Ag₂ZnSiSe₄ (No. 5), atomic ordering with C2 symmetry | DFT (PBE) | average volume per atom 25.4 A^3/atom
Ba₂TiVO₆ (No. 123), ε_[001] = +2%, uniaxial | DFT (PBEsol) | average volume per atom 12.3 A^3/atom
ScIn₂GaO₆ (No. 146) | MACE-MPA-0 (machine-learned potential) | average volume per atom 12.1 A^3/atom
GeSiO₄ (No. 150), under 3 GPa | DFT (PBEsol) | average volume per atom 15.6 A^3/atom
W3ReS8 (Pmm2), -1.2% uniaxial strain along [001] | PBE+D3(BJ) | average volume per atom 17.2 A^3/atom
MoC (No. 194) | DFT (PBEsol) | average volume per atom 10.3 A^3/atom
ScMn₂Sb₂ (No. 164) | MACE-MPA-0 (machine-learned potential) | average volume per atom 22.1 A^3/atom
Cs₄BiNbCl₁₂ (No. 166) | MACE-MPA-0 (machine-learned potential) (remark: doubtful: it relaxed to a cell whose proportions differ from the given one's by over 8%) | average volume per atom 39.7 A^3/atom
Cd₃Zn₃P₄ (No. 215) | PET-OMat-S (machine-learned potential) | average volume per atom 21.5 A^3/atom
La₇Ni₃ (No. 186) | MACE-MPA-0 (machine-learned potential) | average volume per atom 28.6 A^3/atom; vs measured: volume = 28.83 Å³/atom (diffraction)
N-phase NaNbO₃ | DFT (PBEsol) | average volume per atom 11.9 A^3/atom; vs measured: volume = 11.93 Å³/atom (84 K, diffraction)
AuCu₅Sn₄Bi₂ (No. 8), -1.5% equibiaxial strain in (001) | DFT (PBEsol) | average volume per atom 19.6 A^3/atom
CsCl-type MnPd, +0.5% equibiaxial strain in (001) | SevenNet-l3i5 (machine-learned potential) | average volume per atom 15.3 A^3/atom; vs measured: unstrained MnPd (Pm-3m): volume = 15.63 Å³/atom (diffraction)
In (No. 220), -2% equibiaxial strain in (001) | PET-OMAD-S (machine-learned potential) | average volume per atom 25.4 A^3/atom; vs measured: unstrained In (I4/mmm): volume = 26.14 Å³/atom (diffraction)
NaBiS₂ (No. 166), +1.5% equibiaxial strain in (0001) | DFT-LDA | average volume per atom 23.3 A^3/atom
MgZnSiO₄ (No. 74), ε_[001] = +2.4%, uniaxial | DFT (PBEsol) | average volume per atom 9.7 A^3/atom